Calculated properties

PBEsol gives hexagonal SnGe (P$\bar{6}$m2) (under biaxial strain of +3% in the (11$\bar{2}$0) plane) an average volume per atom of 30 Å3/atom.
PBEsol predicts that orthorhombic MnS$_{2}$ (manganese disulfide) (Pnnm) has a unit-cell edge length a of 4.626 Å, a b-axis lattice constant of 5.480 Å, a c of 3.186 Å, a density of 4.896 g/cm³ and a mean nearest-neighbour (NN) spacing of 2.207 Å. In experiments on MnS2 (hauerite, Pa-3), the density is 3.4816 g/cm³ (X-ray).
PBE gives monoclinic TaVMoSi$_{6}$ (P2) an average volume per atom of 14 Å3/atom.
PBE+D3(BJ) gives orthorhombic CdHgPCl (Pmm2) (under biaxial strain of +1.2% in the (010) plane) an average electron effective mass of 0.17 m₀.
r²SCAN gives orthorhombic TiGeO$_{4}$ (Pnc2) a computed electronic band gap of 2.9 eV.
PET-OMat-S (machine-learned potential) predicts that tetragonal WNbAl$_{6}$ (P4/mmm) has a c$_{44}$ of 93.44 GPa and a Hill-averaged Poisson ratio of 0.251.
PBEsol gives tetragonal HfTiVN$_{3}$ (I4mm) ((001) biaxial strain, ε$_{∥}$ = +2.4%, ε$_{⊥}$ = 0) a computed electronic band gap of 0.0 eV.
HSE06@PBE gives RbLaMoO5 (P4/nmm) (at 3 GPa) a computed minimum vertical band gap of 5.015 eV.
HSE06@PBE predicts that orthorhombic Zn$_{2}$CdO$_{3}$ (Cmc2$_{1}$) (under biaxial strain of +3% in the (001) plane) has a computed electronic band gap of 1.8 eV.
PET-OMAD-S (machine-learned potential) gives trigonal SbBN$_{2}$ (P3m1) a c$_{11}$ of 365.8 GPa, a c$_{12}$ of 168.4 GPa, a c$_{13}$ of 25.19 GPa, a c$_{33}$ of 175.2 GPa and a c$_{44}$ of -27.91 GPa.
rev-vdW-DF2 gives trigonal NbWSe$_{3}$Te (P3m1) (under biaxial strain of +2% in the (0001) plane) a unit-cell edge length a of 3.504 Å, a c of 12.99 Å, a density of 7.707 g/cm³, a mean nearest-neighbour (NN) spacing of 2.624 Å, a minimum distance from Te to its nearest neighbors of 2.744 Å and a longest Te–neighbour distance in the first coordination sphere of 2.744 Å.
PBEsol predicts that monoclinic HfTi$_{3}$O$_{8}$ (C2/m) (under biaxial strain of -1% in the (100) plane) has an average volume per atom of 11 Å3/atom.
r2SCAN+D3(BJ) gives HfPtS2Se2 (P3m1) (-1% uniaxial strain along [1-100]) an E(ε) − E(0) of 1.017 meV/atom and a σ (uniaxial, tension positive) of -1.405 GPa.
PBE predicts that rhombohedral InGaZnO$_{4}$ (IGZO) (R3m) (under biaxial strain of +1% in the (0001) plane) has a computed electronic band gap of 1.2 eV. As measured, unstrained InGaZnO4 (R-3m) has a band gap of 3.27 eV (powder, optical gap).
PBEsol predicts that SnSi2 (Fm-3m) has an electronic DOS in a window of about ±0.2 eV centered on the Fermi energy of 0.596 states/eV per atom, a Fermi velocity averaged over the Fermi surface of 10.89 10⁵ m/s and an energy difference ΔE with respect to the Cm phase of 555.5 meV/atom.
PBEsol predicts that VW2Ge3Si3 (Cm) has a unit-cell edge length a of 12.54 Å, a b-axis lattice constant of 3.234 Å, a c of 7.983 Å, a density of 9.576 g/cm³, a mean nearest-neighbour (NN) spacing of 2.587 Å and a lattice angle β of the conventional cell of 129.5 °.
PBEsol predicts that orthorhombic Pt$_{2}$InP (Pmn2$_{1}$) (uniaxially strained by +2% along [001], zero transverse strain) has an electronic DOS in a window of about ±0.2 eV centered on the Fermi energy of 0.311 states/eV per atom, an E(ε) − E(0) of 5.130 meV/atom and a σ (uniaxial, tension positive) of 4.798 GPa.
PBEsol gives orthorhombic GaAl$_{2}$BSb$_{4}$ (Pmm2) a compression modulus of 61 GPa.
PBE predicts that tetragonal strontium magnesium tungstate (P = 20 GPa) (remark: doubtful) has an average electron effective mass of 1.13 m₀.
r²SCAN predicts that Sc7Cl10 (C2/m) (-1.5% biaxial strain in the (001) plane) has an electronic DOS in a window of about ±0.4 eV centered on the Fermi energy of 0.443 states/eV per atom.
GFN1-xTB (tight binding) gives rhombohedral SnSi$_{7}$ (R3) (under biaxial strain of -4.5% in the (11$\bar{2}$0) plane) an average volume per atom of 19 Å3/atom.
AM05 predicts that tetragonal HfO$_{2}$ (hafnium oxide) (P4$_{2}$/nmc) has an average volume per atom of 11 Å3/atom. Measurements on HfO2 (P21/c) find a volume of 11.53 Å³/atom (diffraction).
PBE+D3(BJ) gives P2Se3 (Pnma) a unit-cell edge length a of 9.964 Å, a b-axis lattice constant of 3.557 Å, a c of 12.26 Å, a density of 4.569 g/cm³ and a mean nearest-neighbour (NN) spacing of 2.329 Å.
GFN1-xTB (tight binding) predicts that TiPtSe4 (P-3m1) (remark: doubtful: it relaxed to a cell whose proportions differ from the given one's by over 8%) has an electronic DOS in a window of about ±0.2 eV centered on the Fermi energy of 0.836 states/eV per atom, a c$_{11}$ of 69.06 GPa, a c$_{12}$ of 81.44 GPa, a c$_{13}$ of 49.95 GPa, a c$_{33}$ of 118.0 GPa and a c$_{44}$ of -101.0 GPa.